Crystal & Space group & Case & Method & Remark & Calculated band gap E$_g$ [eV] & experimental value \\
\hline
Zr$_4$CN & Cmmm, No. 65 & (010) plane strained biaxially by -1% & DFT-PBEsol & - & 0.0 & - \\
CsRbAuP & P21/m & - & DFT-HSE06 & - & 1.4 & - \\
LiTaTe2 & P63/mmc & - & DFT-HSE06 & - & 0.9 & - \\
CdPtH$_6$ & R-3, No. 148 & - & DFT (LDA) & - & 0.5 & - \\
ordered Rb$_{0.75}$K$_{0.25}$BrF & Amm2, No. 38 & - & DD-RSH-CAM+SOC & - & 5.5 & - \\
Y$_2$ZnGeN$_4$ & I-4, No. 82 & - & DFT-r2SCAN & - & 2.6 & - \\
LiO & P-6m2, No. 187 & +4.5% shear deformation between [0001] and [11-20] & DFT-HSE06 & - & 4.1 & unstrained LiO (P63/mmc): optical gap 3.0 eV (powder, 295 K, UV/Vis diffuse reflectance) \\
AlB$_4$N$_5$ & I-4, No. 82 & - & DFT-PBEsol & - & 3.8 & - \\
Mg2Hg2S3Se & R3m & -2% biaxial strain in the (11-20) plane & DFT-HSE06 & - & 1.1 & - \\
In$_3$BP$_3$Sb & Amm2, No. 38 & - & evGW0@PBEsol & - & 0.8 & - \\
C$_2$F$_4$ & P2$_1$/c, No. 14 & 4 GPa & HSE06+D3 & doubtful: two programs disagree under rVV10 & 6.9 & - \\
Mn$_2$Fe$_2$PdNi & P2/m, No. 10 & - & DFT-PBEsol & doubtful & 0.0 & - \\
Cs$_2$K$_2$ZnP$_2$ & R-3m, No. 166 & - & TPSS & - & 1.1 & - \\
Ge3Se4O2 & P1 & +1.2% biaxial strain in the (010) plane & GW (G0W0@r2SCAN) & - & 2.6 & - \\
MoPt3 & P4/mmm & - & LDA (VWN)+SOC & - & 0.0 & - \\
NbCoMo4 & Cmm2 & +1.6% biaxial strain in the (001) plane & HISS & - & 0.0 & - \\